Calculated properties

formula, symmetry, system, theory, remark, result, expt.
hcp Ag, P63/mmc, -, DFT-PBEsol, -, lowest optical phonon at the zone centre (negative if imaginary) 68.74 cm⁻¹, -
Na2PbOTe, #123, -, vdW-DF2, -, lowest optical phonon at the zone centre (negative if imaginary) -169.2 cm⁻¹; onset of strong absorption (10 per μm) 1.115 eV; reflectance at 589 nm 49.43 %; refractive index at 589 nm 4.423; extinction coefficient at 589 nm 2.362; refractive index at 193 nm 1.387, -
BaTiF6, #225, -, DFT-HSE06, -, lowest optical phonon at the zone centre (negative if imaginary) 14.66 cm⁻¹, -
RbMg4P2As, #123, uniaxially strained by +2.4% along [100], DFT (LDA), -, lowest optical phonon at the zone centre (negative if imaginary) 31.74 cm⁻¹, -
Sc2SbSe, P4/mmm, -, DFT (LDA), -, lowest optical phonon at the zone centre (negative if imaginary) 67.65 cm⁻¹, -
MoAl2Cu, #123, -, EAM (force field), doubtful: it relaxed to a cell whose proportions differ from the given one's by over 8%, lowest optical phonon at the zone centre (negative if imaginary) 85.70 cm⁻¹, -
cubic AlAs, -, uniaxially strained by +1.5% along [110], DFT-PBEsol, -, lowest optical phonon at the zone centre (negative if imaginary) 348.4 cm⁻¹; mean electronic relative permittivity 9.572; long-wavelength refractive index (mean over directions) 3.094, "unstrained AlAs (F-43m): electronic permittivity 8.16, refractive index 2.97 (at 900 nm)"
GaB3As2PSb, #8, -, PET-OMat-S (machine-learned potential), -, lowest optical phonon at the zone centre (negative if imaginary) 113.4 cm⁻¹, -